rVV10 gives Sb4Se3 (R-3m) (at 1 GPa) (remark: without LO-TO splitting) a highest-frequency Γ mode without LO–TO splitting of 183 cm⁻¹.
r²SCAN gives trigonal Hg₆S₄SeTe (P3m1) (remark: without LO-TO splitting) a highest-frequency Γ mode without LO–TO splitting of 271 cm⁻¹.
N12 predicts that trigonal Cu₂LaMgP₂ (P3̄m1) (remark: doubtful: it relaxed to a cell whose proportions differ from the given one's by over 8%; without LO-TO splitting) has a highest-frequency Γ mode without LO–TO splitting of 314 cm⁻¹.
LDA gives AgIn2 (Fm-3m) (remark: without LO-TO splitting) a highest-frequency Γ mode without LO–TO splitting of 140 cm⁻¹.
MACE-MPA-0 (machine-learned potential) gives orthorhombic Cd₃CaO₄ (Pmmm) (remark: without LO-TO splitting) a highest-frequency Γ mode without LO–TO splitting of 410 cm⁻¹.
r²SCAN gives monoclinic Ac₃KCs₂Te₆ (C2/m) (remark: without LO-TO splitting) a highest-frequency Γ mode without LO–TO splitting of 120 cm⁻¹.
PET-OMAD-S (machine-learned potential) predicts that orthorhombic YMg₅ (Cmmm) (applied [001]–[100] shear of +1.2%) (remark: without LO-TO splitting) has a highest-frequency Γ mode without LO–TO splitting of 232 cm⁻¹.
PBEsol predicts that tetragonal ordered Ga₀.₅Al₀.₅N (P4/nmm) (remark: without LO-TO splitting) has a highest-frequency Γ mode without LO–TO splitting of 713 cm⁻¹.
PET-OMAD-S+D3(BJ) (machine-learned potential) predicts that orthorhombic ordered Cs₀.₅Rb₀.₅S (Pmc2₁) (remark: without LO-TO splitting) has a highest-frequency Γ mode without LO–TO splitting of 461 cm⁻¹.
PBEsol gives MgSO4 (Pmn21) (remark: without LO-TO splitting) a highest-frequency Γ mode without LO–TO splitting of 1209 cm⁻¹. Measurements on MgSO4 (Pnma) find a highest zone-centre phonon of 1256 cm⁻¹ (powder, Raman spectroscopy).
optPBE-vdW gives cubic RuTiLiP (F4̄3m) (remark: without LO-TO splitting) a highest-frequency Γ mode without LO–TO splitting of 438 cm⁻¹.
PBEsol gives Hf4NbWAl6 (C2/m) (remark: without LO-TO splitting) a highest-frequency Γ mode without LO–TO splitting of 321 cm⁻¹.